First-principles data

Compound & Space group & System & Method & Remark & Result & experiment \\
\hline
Pd6La2B & P-3m1, no. 164 & neutral Pd antisite on the La site, 27-atom host supercell & DFT (PBEsol) & - & mean density of states in a window of roughly ±0.4 eV centred on EF 0.339 states/eV per atom & - \\
Cu2Mn2N & P4/mmm, no. 123 & - & MS1 & - & mean density of states in a window of roughly ±0.4 eV centred on EF 0.410 states/eV per atom; near-EF spin polarization -13.79 %; maximum local spin moment 4.026 Bohr magnetons & - \\
InZn5Zr6 & Immm, no. 71 & - & hybrid DFT (HSE06) & - & mean density of states in a window of roughly ±0.4 eV centred on EF 0.484 states/eV per atom & - \\
In4Y3 & R-3, no. 148 & neutral Y monovacancy, 28-atom host supercell & DFT (r2SCAN) & - & mean density of states in a window of roughly ±0.4 eV centred on EF 0.569 states/eV per atom & - \\
AlZn2Sr4Si5 & P-6m2, no. 187 & Zn-site Ag, 1 out of 6 & r²SCAN+SOC & doubtful: the cells may differ in a second way, such as a distortion that only some of them made, so their differences needn't come from the stated change & mean density of states in a window of roughly ±0.4 eV centred on EF 0.353 states/eV per atom & - \\
cubic chromium(III) nitride & - & - & DFT (LDA) & not the ground state & mean density of states in a window of roughly ±0.4 eV centred on EF 1.096 states/eV per atom; near-EF spin polarization 48.22 %; maximum local spin moment 2.010 Bohr magnetons & ordered moment 2.4 μB (for Cr, in the orthorhombic phase below the Néel point, by neutron diffraction) \\
TaNbW6 & P4/mmm & neutral Nb vacancy, 32-atom cell & OFR2 & - & mean density of states in a window of roughly ±0.4 eV centred on EF 0.549 states/eV per atom & - \\
Ba3Ge2Si2 & Immm, no. 71 & neutral Ge self-interstitial, 35-atom host supercell & hybrid DFT (HSE06) & - & mean density of states in a window of roughly ±0.4 eV centred on EF 0.358 states/eV per atom & - \\